First-principles data

Formula	Space group	Functional	Remark	Result	lab value
ZrSnO$_{4}$	Cmmm	HSE06 hybrid DFT	-	lattice thermal conductivity along a at 300 K by the Boltzmann equation in HSE06 24.84 W/(m K); lattice thermal conductivity along b at 300 K by the Boltzmann equation in HSE06 26.22 W/(m K); lattice thermal conductivity along c at 300 K by the Boltzmann equation in HSE06 40.30 W/(m K); free path beyond which half of the heat is carried at 300 K by the Boltzmann equation in HSE06 63.8 nm; mean lattice thermal conductivity with one isotope of each element at 300 K by the Boltzmann equation in HSE06 31.34 W/(m K); share of the heat-carrying phonons' scattering that is by four-phonon collisions at 300 K by the Boltzmann equation in HSE06 3.4 %	-
Gd$_{3}$AlO	Pm$\bar{3}$m	HSE06 hybrid DFT	without scattering by electrons or spins, k-mesh untested; metallic, and in good metals electrons carry most of the heat; the lattice part leaves out scattering by electrons, so may be too high	lattice thermal conductivity along a at 300 K by the Boltzmann equation in HSE06 7.32 W/(m K); lattice thermal conductivity along b at 300 K by the Boltzmann equation in HSE06 7.32 W/(m K); lattice thermal conductivity along c at 300 K by the Boltzmann equation in HSE06 7.32 W/(m K); mean lattice thermal conductivity with one isotope of each element at 300 K by the Boltzmann equation in HSE06 7.46 W/(m K); lattice thermal conductivity in its best direction at 300 K by the Boltzmann equation in HSE06 7.32 W/(m K)	-
CuZn$_{3}$InS$_{5}$	P1	HSE06 hybrid DFT	-	lattice thermal conductivity along a at 300 K by the Boltzmann equation in HSE06 12.54 W/(m K); lattice thermal conductivity along b at 300 K by the Boltzmann equation in HSE06 11.20 W/(m K); lattice thermal conductivity along c at 300 K by the Boltzmann equation in HSE06 10.88 W/(m K); free path beyond which half of the heat is carried at 300 K by the Boltzmann equation in HSE06 276.4 nm; mean lattice thermal conductivity with one isotope of each element at 300 K by the Boltzmann equation in HSE06 11.62 W/(m K); share of the heat-carrying phonons' scattering that is by four-phonon collisions at 300 K by the Boltzmann equation in HSE06 15.1 %	-
corundum-type Mg$_{4}$Ta$_{2}$O$_{9}$	-	HSE06 hybrid DFT	-	lattice thermal conductivity along a at 300 K by the Boltzmann equation in HSE06 6.86 W/(m K); lattice thermal conductivity along b at 300 K by the Boltzmann equation in HSE06 6.86 W/(m K); lattice thermal conductivity along c at 300 K by the Boltzmann equation in HSE06 7.84 W/(m K); free path beyond which half of the heat is carried at 300 K by the Boltzmann equation in HSE06 56.8 nm; mean lattice thermal conductivity with one isotope of each element at 300 K by the Boltzmann equation in HSE06 7.23 W/(m K); share of the heat-carrying phonons' scattering that is by four-phonon collisions at 300 K by the Boltzmann equation in HSE06 3.8 %	-
Mg$_{2}$GaSbN$_{4}$	Pmn2$_{1}$	HSE06 hybrid DFT	-	lattice thermal conductivity along a at 300 K by the Boltzmann equation in HSE06 77.44 W/(m K); lattice thermal conductivity along b at 300 K by the Boltzmann equation in HSE06 49.92 W/(m K); lattice thermal conductivity along c at 300 K by the Boltzmann equation in HSE06 63.84 W/(m K); free path beyond which half of the heat is carried at 300 K by the Boltzmann equation in HSE06 344.2 nm; mean lattice thermal conductivity with one isotope of each element at 300 K by the Boltzmann equation in HSE06 66.79 W/(m K); share of the heat-carrying phonons' scattering that is by four-phonon collisions at 300 K by the Boltzmann equation in HSE06 2.4 %	-
AgCuHgGeTe4	I-4	HSE06 hybrid DFT	k-mesh untested	lattice thermal conductivity along a at 300 K by the Boltzmann equation in HSE06 1.50 W/(m K); lattice thermal conductivity along b at 300 K by the Boltzmann equation in HSE06 1.50 W/(m K); lattice thermal conductivity along c at 300 K by the Boltzmann equation in HSE06 1.45 W/(m K); mean lattice thermal conductivity with one isotope of each element at 300 K by the Boltzmann equation in HSE06 1.50 W/(m K); lattice thermal conductivity in its best direction at 300 K by the Boltzmann equation in HSE06 1.50 W/(m K)	-
Mn$_{2}$VO$_{5}$	C2/c	HSE06 hybrid DFT	without scattering by spins	lattice thermal conductivity along a at 300 K by the Boltzmann equation in HSE06 3.38 W/(m K); lattice thermal conductivity along b at 300 K by the Boltzmann equation in HSE06 2.27 W/(m K); lattice thermal conductivity along c at 300 K by the Boltzmann equation in HSE06 2.37 W/(m K); mean lattice thermal conductivity with one isotope of each element at 300 K by the Boltzmann equation in HSE06 2.55 W/(m K); lattice thermal conductivity in its best direction at 300 K by the Boltzmann equation in HSE06 3.38 W/(m K)	-
LiCaBi	Pnma	HSE06 hybrid DFT	-	lattice thermal conductivity along a at 300 K by the Boltzmann equation in HSE06 3.40 W/(m K); lattice thermal conductivity along b at 300 K by the Boltzmann equation in HSE06 3.28 W/(m K); lattice thermal conductivity along c at 300 K by the Boltzmann equation in HSE06 2.41 W/(m K); free path beyond which half of the heat is carried at 300 K by the Boltzmann equation in HSE06 44.2 nm; mean lattice thermal conductivity with one isotope of each element at 300 K by the Boltzmann equation in HSE06 3.06 W/(m K); share of the heat-carrying phonons' scattering that is by four-phonon collisions at 300 K by the Boltzmann equation in HSE06 11.0 %	-
KPrTe2	R-3m	HSE06 hybrid DFT	-	lattice thermal conductivity along a at 300 K by the Boltzmann equation in HSE06 2.71 W/(m K); lattice thermal conductivity along b at 300 K by the Boltzmann equation in HSE06 2.71 W/(m K); lattice thermal conductivity along c at 300 K by the Boltzmann equation in HSE06 1.23 W/(m K); free path beyond which half of the heat is carried at 300 K by the Boltzmann equation in HSE06 16.7 nm; mean lattice thermal conductivity with one isotope of each element at 300 K by the Boltzmann equation in HSE06 2.25 W/(m K); share of the heat-carrying phonons' scattering that is by four-phonon collisions at 300 K by the Boltzmann equation in HSE06 14.8 %	-
Na2CdSnS4	I-4	HSE06 hybrid DFT	-	lattice thermal conductivity along a at 300 K by the Boltzmann equation in HSE06 2.37 W/(m K); lattice thermal conductivity along b at 300 K by the Boltzmann equation in HSE06 2.37 W/(m K); lattice thermal conductivity along c at 300 K by the Boltzmann equation in HSE06 2.52 W/(m K); free path beyond which half of the heat is carried at 300 K by the Boltzmann equation in HSE06 35.8 nm; mean lattice thermal conductivity with one isotope of each element at 300 K by the Boltzmann equation in HSE06 2.43 W/(m K); share of the heat-carrying phonons' scattering that is by four-phonon collisions at 300 K by the Boltzmann equation in HSE06 15.5 %	-
Sr$_{2}$Mn$_{2}$O$_{5}$	Pbam	HSE06 hybrid DFT	without scattering by spins	lattice thermal conductivity along a at 300 K by the Boltzmann equation in HSE06 4.35 W/(m K); lattice thermal conductivity along b at 300 K by the Boltzmann equation in HSE06 4.04 W/(m K); lattice thermal conductivity along c at 300 K by the Boltzmann equation in HSE06 6.24 W/(m K); mean lattice thermal conductivity with one isotope of each element at 300 K by the Boltzmann equation in HSE06 4.90 W/(m K); lattice thermal conductivity in its best direction at 300 K by the Boltzmann equation in HSE06 6.24 W/(m K)	-
MgZn$_{2}$S$_{3}$	Cmc2$_{1}$	HSE06 hybrid DFT	-	lattice thermal conductivity along a at 300 K by the Boltzmann equation in HSE06 14.41 W/(m K); lattice thermal conductivity along b at 300 K by the Boltzmann equation in HSE06 15.29 W/(m K); lattice thermal conductivity along c at 300 K by the Boltzmann equation in HSE06 16.59 W/(m K); free path beyond which half of the heat is carried at 300 K by the Boltzmann equation in HSE06 287.5 nm; mean lattice thermal conductivity with one isotope of each element at 300 K by the Boltzmann equation in HSE06 15.87 W/(m K); share of the heat-carrying phonons' scattering that is by four-phonon collisions at 300 K by the Boltzmann equation in HSE06 9.9 %	-
ordered Mg$_{0.2}$Zn$_{0.8}$S	P3m1	HSE06 hybrid DFT	-	lattice thermal conductivity along a at 300 K by the Boltzmann equation in HSE06 22.50 W/(m K); lattice thermal conductivity along b at 300 K by the Boltzmann equation in HSE06 22.50 W/(m K); lattice thermal conductivity along c at 300 K by the Boltzmann equation in HSE06 12.33 W/(m K); free path beyond which half of the heat is carried at 300 K by the Boltzmann equation in HSE06 246.3 nm; mean lattice thermal conductivity with one isotope of each element at 300 K by the Boltzmann equation in HSE06 20.00 W/(m K); share of the heat-carrying phonons' scattering that is by four-phonon collisions at 300 K by the Boltzmann equation in HSE06 11.2 %	-
monoclinic AlNbO$_{4}$	C2/m	HSE06 hybrid DFT	-	lattice thermal conductivity along a at 300 K by the Boltzmann equation in HSE06 15.08 W/(m K); lattice thermal conductivity along b at 300 K by the Boltzmann equation in HSE06 21.73 W/(m K); lattice thermal conductivity along c at 300 K by the Boltzmann equation in HSE06 15.25 W/(m K); free path beyond which half of the heat is carried at 300 K by the Boltzmann equation in HSE06 75.1 nm; mean lattice thermal conductivity with one isotope of each element at 300 K by the Boltzmann equation in HSE06 17.39 W/(m K); share of the heat-carrying phonons' scattering that is by four-phonon collisions at 300 K by the Boltzmann equation in HSE06 3.2 %	thermal conductivity 2 W/(m K) (polycrystal, 90.6% dense, 298 K, laser flash with DSC heat capacity)
Mg2GeO4	P-3m1	HSE06 hybrid DFT	-	lattice thermal conductivity along a at 300 K by the Boltzmann equation in HSE06 4.19 W/(m K); lattice thermal conductivity along b at 300 K by the Boltzmann equation in HSE06 4.19 W/(m K); lattice thermal conductivity along c at 300 K by the Boltzmann equation in HSE06 8.73 W/(m K); free path beyond which half of the heat is carried at 300 K by the Boltzmann equation in HSE06 23.1 nm; mean lattice thermal conductivity with one isotope of each element at 300 K by the Boltzmann equation in HSE06 5.81 W/(m K); share of the heat-carrying phonons' scattering that is by four-phonon collisions at 300 K by the Boltzmann equation in HSE06 5.7 %	-
Sc2O2S	P63/mmc	HSE06 hybrid DFT	-	lattice thermal conductivity along a at 300 K by the Boltzmann equation in HSE06 16.40 W/(m K); lattice thermal conductivity along b at 300 K by the Boltzmann equation in HSE06 16.40 W/(m K); lattice thermal conductivity along c at 300 K by the Boltzmann equation in HSE06 11.29 W/(m K); free path beyond which half of the heat is carried at 300 K by the Boltzmann equation in HSE06 19.0 nm; mean lattice thermal conductivity with one isotope of each element at 300 K by the Boltzmann equation in HSE06 14.80 W/(m K); share of the heat-carrying phonons' scattering that is by four-phonon collisions at 300 K by the Boltzmann equation in HSE06 4.7 %	-
LiAlS$_{2}$	I$\bar{4}$2d	HSE06 hybrid DFT	-	lattice thermal conductivity along a at 300 K by the Boltzmann equation in HSE06 18.44 W/(m K); lattice thermal conductivity along b at 300 K by the Boltzmann equation in HSE06 18.44 W/(m K); lattice thermal conductivity along c at 300 K by the Boltzmann equation in HSE06 25.21 W/(m K); free path beyond which half of the heat is carried at 300 K by the Boltzmann equation in HSE06 125.1 nm; mean lattice thermal conductivity with one isotope of each element at 300 K by the Boltzmann equation in HSE06 21.02 W/(m K); share of the heat-carrying phonons' scattering that is by four-phonon collisions at 300 K by the Boltzmann equation in HSE06 11.7 %	-
Ca$_{3}$VN$_{3}$	Cmcm	HSE06 hybrid DFT	-	lattice thermal conductivity along a at 300 K by the Boltzmann equation in HSE06 6.21 W/(m K); lattice thermal conductivity along b at 300 K by the Boltzmann equation in HSE06 7.67 W/(m K); lattice thermal conductivity along c at 300 K by the Boltzmann equation in HSE06 9.09 W/(m K); free path beyond which half of the heat is carried at 300 K by the Boltzmann equation in HSE06 32.6 nm; mean lattice thermal conductivity with one isotope of each element at 300 K by the Boltzmann equation in HSE06 7.73 W/(m K); share of the heat-carrying phonons' scattering that is by four-phonon collisions at 300 K by the Boltzmann equation in HSE06 11.3 %	-
VOF	Pmn2$_{1}$	HSE06 hybrid DFT	without scattering by spins	lattice thermal conductivity along a at 300 K by the Boltzmann equation in HSE06 14.55 W/(m K); lattice thermal conductivity along b at 300 K by the Boltzmann equation in HSE06 9.92 W/(m K); lattice thermal conductivity along c at 300 K by the Boltzmann equation in HSE06 8.96 W/(m K); mean lattice thermal conductivity with one isotope of each element at 300 K by the Boltzmann equation in HSE06 11.16 W/(m K); lattice thermal conductivity in its best direction at 300 K by the Boltzmann equation in HSE06 14.55 W/(m K)	-
CdIn$_{4}$Sb$_{4}$S	R3m	HSE06 hybrid DFT	k-mesh untested	lattice thermal conductivity along a at 300 K by the Boltzmann equation in HSE06 3.75 W/(m K); lattice thermal conductivity along b at 300 K by the Boltzmann equation in HSE06 3.75 W/(m K); lattice thermal conductivity along c at 300 K by the Boltzmann equation in HSE06 3.42 W/(m K); mean lattice thermal conductivity with one isotope of each element at 300 K by the Boltzmann equation in HSE06 3.65 W/(m K); lattice thermal conductivity in its best direction at 300 K by the Boltzmann equation in HSE06 3.75 W/(m K)	-
Zn$_{2}$TaN$_{3}$	Cmc2$_{1}$	HSE06 hybrid DFT	-	lattice thermal conductivity along a at 300 K by the Boltzmann equation in HSE06 20.49 W/(m K); lattice thermal conductivity along b at 300 K by the Boltzmann equation in HSE06 21.16 W/(m K); lattice thermal conductivity along c at 300 K by the Boltzmann equation in HSE06 24.06 W/(m K); free path beyond which half of the heat is carried at 300 K by the Boltzmann equation in HSE06 115.8 nm; mean lattice thermal conductivity with one isotope of each element at 300 K by the Boltzmann equation in HSE06 22.80 W/(m K); share of the heat-carrying phonons' scattering that is by four-phonon collisions at 300 K by the Boltzmann equation in HSE06 6.3 %	-
InGeSe	R$\bar{3}$m	HSE06+D3	-	lattice thermal conductivity along a at 300 K by the Boltzmann equation in HSE06 16.66 W/(m K); lattice thermal conductivity along b at 300 K by the Boltzmann equation in HSE06 16.66 W/(m K); lattice thermal conductivity along c at 300 K by the Boltzmann equation in HSE06 2.76 W/(m K); share of the heat-carrying phonons' scattering that is by four-phonon collisions at 300 K by the Boltzmann equation in HSE06 13.5 %; lattice thermal conductivity in its best direction at 300 K by the Boltzmann equation in HSE06 16.66 W/(m K); free path beyond which half of the heat is carried at 300 K by the Boltzmann equation in HSE06 88.7 nm	-
chalcopyrite ZnSiAs2	I-42d	HSE06 hybrid DFT	-	lattice thermal conductivity along a at 300 K by the Boltzmann equation in HSE06 21.18 W/(m K); lattice thermal conductivity along b at 300 K by the Boltzmann equation in HSE06 21.18 W/(m K); lattice thermal conductivity along c at 300 K by the Boltzmann equation in HSE06 20.76 W/(m K); free path beyond which half of the heat is carried at 300 K by the Boltzmann equation in HSE06 268.2 nm; mean lattice thermal conductivity with one isotope of each element at 300 K by the Boltzmann equation in HSE06 21.84 W/(m K); share of the heat-carrying phonons' scattering that is by four-phonon collisions at 300 K by the Boltzmann equation in HSE06 9.3 %	thermal conductivity 0.14 W/(cm K) (300 K), thermal conductivity 14 W/(m K) (300 K)
CuAl$_{3}$As$_{2}$Se$_{2}$	P$\bar{4}$m2	HSE06 hybrid DFT	-	lattice thermal conductivity along a at 300 K by the Boltzmann equation in HSE06 11.52 W/(m K); lattice thermal conductivity along b at 300 K by the Boltzmann equation in HSE06 11.52 W/(m K); lattice thermal conductivity along c at 300 K by the Boltzmann equation in HSE06 5.21 W/(m K); free path beyond which half of the heat is carried at 300 K by the Boltzmann equation in HSE06 100.8 nm; mean lattice thermal conductivity with one isotope of each element at 300 K by the Boltzmann equation in HSE06 9.54 W/(m K); share of the heat-carrying phonons' scattering that is by four-phonon collisions at 300 K by the Boltzmann equation in HSE06 14.3 %	-